r²SCAN predicts that silicon monoselenide in Cmc21 has a volume of 26 Å³/atom.
r²SCAN gives Zr15RhSi16 in C2 a volume of 17 Å³/atom.
r²SCAN predicts that AgZn3InS5 in C2221 has a volume of 21 Å³/atom.
r²SCAN gives ScAsS in Pnma a volume of 18 Å³/atom.
r²SCAN gives TaMoO5 in C2/c a volume of 12 Å³/atom.
r²SCAN predicts that La2H4Se in P-3m1 has a volume of 15 Å³/atom.
r²SCAN gives antiperovskite Co3AlC a volume of 10 Å³/atom.
r²SCAN gives Pd2SnSb in P-6m2 a volume of 20 Å³/atom.
r²SCAN gives YCo2In in Pmma a volume of 18 Å³/atom.
r²SCAN predicts that DyAgO2 in R-3m has a volume of 16 Å³/atom.
r²SCAN predicts that FePt5Ga2 in Cmmm has a volume of 15 Å³/atom.
r²SCAN gives CsSi2BO6 in I41/acd a volume of 14 Å³/atom. In experiments on CsSi2BO6 (I41/acd), the volume is 13.66 Å³/atom (diffraction).
r2SCANh predicts that ZnMoN2 in P63mc has a volume of 10 Å³/atom.
r²SCAN gives KPrSiSe4 in P21 a volume of 29 Å³/atom.
r2SCAN+U predicts that Mn16O31N in Fmm2 has a volume of 9 Å³/atom.
r2SCAN+rVV10 gives Cd5Te4S in P3m1 a volume of 33 Å³/atom.
r2SCAN+rVV10 predicts that LaSc2Te4 in Pnma has a volume of 30 Å³/atom.
r2SCAN+rVV10 gives LiHg12 in Im-3 a volume of 24 Å³/atom.
r2SCAN+rVV10 gives Nd6DySe8 in Fm-3m a volume of 28 Å³/atom.
r2SCAN+U+rVV10 gives murdochite-type Mg6MnO8 a volume of 10 Å³/atom.
r2SCAN+rVV10 gives KNd2NbO6 in P21/c a volume of 15 Å³/atom.
r²SCAN predicts that Hf2ZrC3 in P-3m1 has a volume of 13 Å³/atom.
r2SCAN+rVV10 gives K2HfBr6 in P21/c a volume of 32 Å³/atom.
r2SCAN+U predicts that Nd8NiCr7O24 in P-1 has a volume of 12 Å³/atom.